We ran r2SCAN meta-GGA on triclinic Cu1 Ni1 Se2 in P-1 and found that its D_calc is 6.47 g/cc, its energy relative to competing phases is 33 meV atom⁻¹, its E_coh is 3.66 eV per atom and its electronic DOS g(EF) is 0.36 per eV per atom.

We ran an estimate of Ce³⁺'s light (PBEsol ΔSCF and a learned potential's force constants, scaled to measurement) on orthorhombic Ca2 Hf1 O4 in Pbam and found that its estimated Ce³⁺ 5d→4f emission energy is 2.53 eV.

When the (10-10) surface of Ba3OsN3 in P63/m is calculated with r2SCAN meta-GGA, the surface energy is 0.60 J/m2.

We ran an optimally tuned hybrid (PBE-based) on monoclinic Al2 Te6 Zn3 in C2 and found that its tuned amount of Fock exchange in the short range is 36.0 % and its second central moment of the Wannier function used in the tuning procedure is 3.36 Å².

When LiSr2ReO6 in I4/m is calculated with HSE06 hybrid DFT, the mean atomic volume is 12.2 A^3/atom.

When the (112) surface of BaHo2FeS5 in I4/mcm is calculated with r2SCAN meta-GGA (remark: 4f levels left out), the VBM depth below vacuum is 4.88 eV.

When trigonal Ba3 Nb2 O9 Sr1 in P-3m1 is calculated with r2SCAN meta-GGA, the magnetic moment per atom is 0.00 μ_B/atom.

Measurements on Ba2CaMoO6 (Fm-3m) find a volume of 14.71 Å³/atom (diffraction). We ran r2SCAN+rVV10 on double perovskite Ba2CaMoO6 and found that its mean atomic volume is 14.6 A^3/atom.

When cubic Ti(CO3)2 (titanium(IV) carbonate) in Pa-3 is calculated with r2SCAN meta-GGA, the mean atomic volume is 11.8 A^3/atom.

When rhombohedral Ga2 Hf5 N3 in R-3m (compare: mixture) is calculated with RPBE, the V0 (RPBE) is 15.15 A^3/atom and the RPBE enthalpy of formation ΔHf at 0 K is -1.074 eV per atom.

We ran GGA-PBEsol on tetragonal Au12 Bi16 Ga1 La11 in P-4 and found that its K0 is 72 GPa.

We ran HSE06 hybrid DFT on Ba3SnO5 in I4/mcm and found that its magnetic moment per atom is 0.00 μ_B/atom.

We ran G₀W₀@r2SCAN (with r2SCAN's spin-orbit coupling added) on monoclinic Ga2 P4 Sr3 in C2/c and found that its computed spin-orbit-corrected G0W0 minimum direct gap is 2.13 eV and its computed offset of the smallest direct gap above the band gap in G0W0 with SOC is 0.10 eV.

When tetragonal Al1 B1 Cu2 S4 in I-4 is calculated with r2SCAN meta-GGA, the minimum swap energy ΔE_swap over pairs of unlike atoms is 0.45 eV.

When Hg11Cd12FeO24 in C2/m is calculated with r2SCAN meta-GGA, the K0 is 57 GPa.

When monoclinic Ca1 Ge1 La2 O6 in P21/c is calculated with r2SCAN+U, scaled to measurement, the Mn²⁺ luminescence energy from r2SCAN+U is 1.89 eV.

When rhombohedral B6 Gd1 Ni12 in R-3m is calculated with r2SCAN meta-GGA, the shear modulus is 107 GPa and the Young's modulus is 274 GPa.

We ran r2SCAN+rVV10 on RbSn3As3 in Pnma and found that its formation enthalpy is -0.33 eV per atom.

When hexagonal Ho1 In1 Rh1 in P-62m is calculated with r2SCAN meta-GGA, the shear modulus is 32 GPa and the Young's modulus is 88 GPa.

We ran r2SCAN meta-GGA on the (100) orthorhombic Mn1 Pt1 Zn2 surface in Pmmn and found that its surface energy is 1.31 J/m2.

We ran r2SCAN meta-GGA on orthorhombic Bi15 O64 Pd1 V16 in Imm2 and found that its D_calc is 6.19 g/cc, its energy relative to competing phases is 22 meV atom⁻¹ and its E_coh is 5.14 eV per atom.

We ran r2SCAN meta-GGA on the (101) surface of DyCoSi2 in Cmcm (no spin) and found that its surface energy is 1.70 J/m2.

When a (01-15)-oriented surface of rhombohedral MgHfO3 (magnesium hafnate) in R3c is calculated with r2SCAN meta-GGA, the surface energy is 1.90 J/m2.

We ran r2SCAN meta-GGA on triclinic Na4 O5 Te1 in P-1 and found that its K0 is 66 GPa.

We ran HSE06 hybrid DFT on rhombohedral Al1 B2 Bi1 O6 in R-3 and found that its computed Eg^dir is 5.79 eV and its computed energy gap including spin-orbit interaction is 4.46 eV.

We ran r2SCAN+rVV10 on half-Heusler ScAuSn and found that its D_calc is 8.97 g/cc, its energy relative to competing phases is -158 meV atom⁻¹ and its E_coh is 4.69 eV per atom.

Experimentally, Rh2Ge (Pnma) has a density of 11 g/cm³. When Rh2Ge in Pnma is calculated with r2SCAN meta-GGA, the D_calc is 11.08 g/cc, the energy relative to competing phases is -38 meV atom⁻¹, the E_coh is 5.39 eV per atom and the electronic DOS g(EF) is 0.79 per eV per atom.

We ran r2SCAN+rVV10 on NaTlBi4 in Cmcm and found that its mean atomic volume is 31.0 A^3/atom.

When chlorine at an interstitial site (Cl(i)) in orthorhombic Pd2 Te1 in Pnma is calculated with r2SCAN meta-GGA, the relaxation volume of one Cl interstitial is 22.2 Å3 and the ΔM_tot of the cell on adding one Cl atom is 0.00 μB.

When the (101) tetragonal Gd1 In1 surface in P4/mmm is calculated with r2SCAN meta-GGA, the surface energy is 0.94 J/m2.

We ran r2SCAN meta-GGA on rhombohedral Cu1 Rh4 in R-3m and found that its computed band-gap energy is 0.00 eV.

We ran r2SCAN+rVV10 on the (021) monoclinic Bi8 Ga15 P8 Ti1 surface in C2 and found that its surface energy is 0.74 J/m2.